Calculated properties

According to MACE-MPA-0 (machine-learned potential), ordered W₀.₇₅Mo₀.₂₅Mn₂ (P3m1) has an elastic tensor component C44 of 90.92 GPa, a Poisson's ratio from the Hill-averaged bulk and shear moduli of 0.315, a v_L (polycrystal) of 5.355 km s⁻¹, a v_t (polycrystal) of 2.784 km s⁻¹ and a θ_D from the mean sound velocity of 399.0 K.
According to EAM (force field), Pd₈Ag₃ (C2/m) has a lowest ω_opt(Γ) (< 0 if imaginary) of 58.57 cm^-1.
According to PBEsol+D3, CO2 (Pbcn) has a calculated E_g (direct) of 7.888 eV.
According to DFT-HSE06, CaNbS₃ (Pm3̄m) (remark: doubtful: it includes the strain energy of another functional's geometry) has an E_form of -1.26 eV atom⁻¹.
At the MACE-MPA-0 (machine-learned potential) level, PdTi₇Ge₄ (P3̄m1) shows an elastic tensor component C11 of 210.4 GPa, an elastic tensor component C12 of 176.7 GPa, an elastic tensor component C13 of 79.87 GPa, an elastic tensor component C33 of 264.9 GPa and an elastic tensor component C44 of 22.62 GPa.
According to DFT-HSE06, In₅Al₂P₅As₂ (Imm2) has a calculated E_g (direct) of 1.538 eV.
At the PBEsol+DMFT level, SrNiGe₂ (Cmcm) shows a calculated E_g of 0.00 eV.
According to DFT-PBEsol, Mg5Cd3 (Cmmm) has an E_form of -0.09 eV atom⁻¹.
According to AM05, Zn5S2Se2Te (C2/m) (remark: doubtful: it includes the strain energy of another functional's geometry) has an E_form of -0.41 eV atom⁻¹.
According to DFT (LDA), Mg₃Pd₄In₂ (P3̄m1) (remark: doubtful: it includes the strain energy of another functional's geometry) has an E_form of -0.63 eV atom⁻¹.
According to HSEsol, Ag4Hf2Se5S (Pm) has an onset energy of strong light absorption (abs. coeff. 10/μm) of 2.304 eV, a R(589 nm) of 31.39 %, an optical constant n at 589 nm of 3.528, an extinction coefficient k at 589 nm of 0.258, an optical constant n at 193 nm of 1.929 and an extinction coefficient k at 193 nm of 1.616.
At the SevenNet-0 (machine-learned potential) level, Pd₄PtNi₅ (C2/m) (remark: without LO-TO splitting) shows a highest phonon wavenumber at q = 0 (without LO–TO splitting) of 219 cm^-1.
At the WC level, Ba₂Ru₄As₃P (Amm2) (remark: doubtful: it includes the strain energy of another functional's geometry) shows an E_form of -0.75 eV atom⁻¹.
At the MACE-MPA-0 (machine-learned potential) level, Hf2FeNi9 (P4/mmm) shows a Voigt–Reuss–Hill shear modulus of 93.32 GPa, an E_Hill of 240.2 GPa, an elastic tensor component C11 of 283.1 GPa, an elastic tensor component C12 of 137.9 GPa, an elastic tensor component C13 of 143.1 GPa and an elastic tensor component C33 of 275.4 GPa.
At the DFT-r2SCAN level, TaP (P6₃/mmc) shows a bulk modulus of 158 GPa. When TaP (I41md) is measured, the bulk modulus is 225 GPa (synchrotron XRD in a diamond anvil cell).
According to HSEsol, Pd₄NiCuGa₂ (P4/mmm) has an average volume per atom of 13.2 Å³ per atom.
At the DFT-PBEsol level, Os₃Al (Fm3̄m) shows an electronic DOS in a window of about ±0.2 eV centered on the Fermi energy of 1.052 states/eV per atom and an average v_F of 2.573 10⁵ m/s.
At the DFT-PBEsol level, AlBi₃Mo₄N₁₂ (C2) shows an average volume per atom of 14.3 Å³ per atom.
According to DFT-r2SCAN, In₆AlP₃As₄ (R3m) has an a of 3.890 Å, a lattice constant c of 68.24 Å, a ρ of 6.176 g cm⁻³ and a nearest-neighbor distance averaged over all atoms of 2.744 Å.
At the DFT-r2SCAN level, TiCoSn (P6̄2m) (on the lattice of ZrCoSn) shows a nearest-neighbor distance averaged over all atoms of 2.657 Å and an average distance from the Ti site to its 11 nearest neighbors of 2.934 Å.
At the HSE12 level, Ca2CoNi3 (C2/m) (+2.4% uniaxial strain along [010]) shows a calculated E_g of 0.00 eV.
According to DFT-PBEsol, Pu3Ge (P4mm) has a magnetization M of 0.00 μB/atom.
At the PET-OMat-S (machine-learned potential) level, TiNiAgAl (F4̄3m) (remark: without LO-TO splitting) shows a highest phonon wavenumber at q = 0 (without LO–TO splitting) of 320 cm^-1.
At the vdW-DF2 level, FePtNiCu (I-4m2) (on the lattice of FePtPdCu) shows a magnetization M of 0.99 μB/atom.